compound & space group & case & functional & remark & result & expt. \\
\hline
ZnSc₂S₂Se₂ & Cmm2 & - & DFT-PBE & - & theoretical energy gap 1.69 eV & - \\
MnCo3 & P2/m & - & DFT-PBE & - & net magnetization 2.05 μ_B/atom & Co0.75Mn0.25 (alloy, Fm-3m): saturation moment per atom 0.5 μB (magnetisation) \\
ThCr2Si2-type BaNi₂As₂ & - & -1.5% uniaxial deformation along [001] & DFT-PBE & - & theoretical energy gap 0.00 eV & unstrained BaNi2As2 (I4/mmm): band gap 0 eV (metallic, no gap) \\
PdPt₃Ge₄ & Pm & - & DFT-PBE & - & ⟨dNN⟩ (Pt site, 10-fold coordination) 2.773 angstrom & - \\
Rb₂Mg₈YLuSb₈ & C2/m & +1% biaxial strain parallel to (001) & DFT-PBEsol & - & CBM effective mass 0.27 m_0 & - \\
Mn₃PtN & R-3m & +1% biaxial strain parallel to (10-10) & DFT-PBEsol & - & net magnetization 0.00 μ_B/atom & - \\
hexagonal MnSb & - & - & revPBE & not the ground state & net magnetization 0.00 μ_B/atom & saturation moment per atom 1.75 μB (NiAs type, extrapolated to 0 K) \\
rock-salt HfN & - & at p = 5 GPa & DFT-PBE & without LO-TO splitting & maximum zone-center phonon frequency (no LO-TO splitting) 497 cm-1 & - \\
CrH₂ & Fm-3m & - & DFT-PBEsol & not the ground state & average vF 3.299 10⁵ m/s; near-EF spin polarization 3.71 %; largest local magnetic moment (spin contribution) 0.644 μ_B & - \\
CuIn2Te4 & I-4 & - & PBE+rVV10L & doubtful: it includes the strain energy of another functional's geometry & E_form -0.18 eV/atom & - \\
HfTiO₄ & P2₁2₁2 & shear strain of +1.5% between the [100] and [010] directions & DFT-PBEsol & - & average nearest-neighbor distance ⟨dNN⟩ 1.951 angstrom; minimum distance from O to its nearest neighbors 1.888 angstrom; distance from O to its farthest first-shell neighbor 2.170 angstrom & - \\
Mo4InSe8 & F-43m & +3% uniaxial strain along [110] & DFT-PBE & doubtful: the cells may differ in a second way, such as a distortion that only some of them made, so their differences needn't come from the stated change & net magnetization 0.05 μ_B/atom & - \\
YBa₂NbO₆ & P4/mmm & - & MACE-MPA-0 (machine-learned potential) & - & Voigt–Reuss–Hill shear modulus 65.29 GPa; polycrystalline Young's modulus (Hill) 166.2 GPa; C11 242.5 GPa; C12 69.28 GPa; C13 63.75 GPa; C33 221.4 GPa & YBa2NbO6 (Fm-3m): Young's modulus 217 GPa (nanoindentation) \\
SmGd & P6₃/mmc & - & DFT-PBEsol & - & theoretical energy gap 0.00 eV & - \\
Sr₂FeGaF₉ & P2₁ & - & DFT (r2SCAN) & - & net magnetization 0.31 μ_B/atom & - \\
Ga₂TeSe & P-6m2 & - & PBE+D3(BJ) & - & lattice parameter along the a axis 3.935 angstrom; lattice parameter c 16.28 angstrom; theoretical density 5.264 g cm⁻³; average nearest-neighbor distance ⟨dNN⟩ 2.517 angstrom; minimum distance from Te to its nearest neighbors 2.641 angstrom; distance from Te to its farthest first-shell neighbor 2.641 angstrom & - \\
CuBiO2 & Immm & -2.25% biaxial strain in the (010) plane & LAK & - & theoretical smallest direct gap 1.038 eV & - \\
SrCa₃F₈ & Pm-3m & uniaxial [111] strain of +3%, laterally clamped & DFT (r2SCAN) & - & theoretical smallest direct gap 7.659 eV & - \\
ScGaO3 & Pm-3m & - & DFT-PBE & - & bulk modulus B 185 GPa & - \\
L10 NiFe & P4/mmm & - & BLYP & - & average DOS within approximately ±0.2 eV of the Fermi level 0.593 states/eV per atom; average vF 4.700 10⁵ m/s; near-EF spin polarization -43.38 %; largest local magnetic moment (spin contribution) 2.612 μ_B & Fe0.5Ni0.5 (alloy, Fm-3m): ordered moment 2.6 μB (for Fe, neutron diffraction and magnetometry) \\
GeTe & - & two-dimensional structure, +0.5% in-plane biaxial strain & PBE+SOC & - & CBM depth below vacuum 3.37 eV & - \\
hexagonal CdTe & - & - & bond-order (force field) & - & atomic volume 34.1 Å^3/atom & CdTe (F-43m): volume 34.01 Å³/atom (diffraction) \\
B₂NP & Amm2 & at p = 1 GPa & optB88-vdW & - & CBM effective mass 0.44 m_0 & - \\
Ga₃AlO₆ & Cm & at p = 10 GPa & PET-OMAD-S+D3(BJ) (machine-learned potential) & - & atomic volume 9.5 Å^3/atom & - \\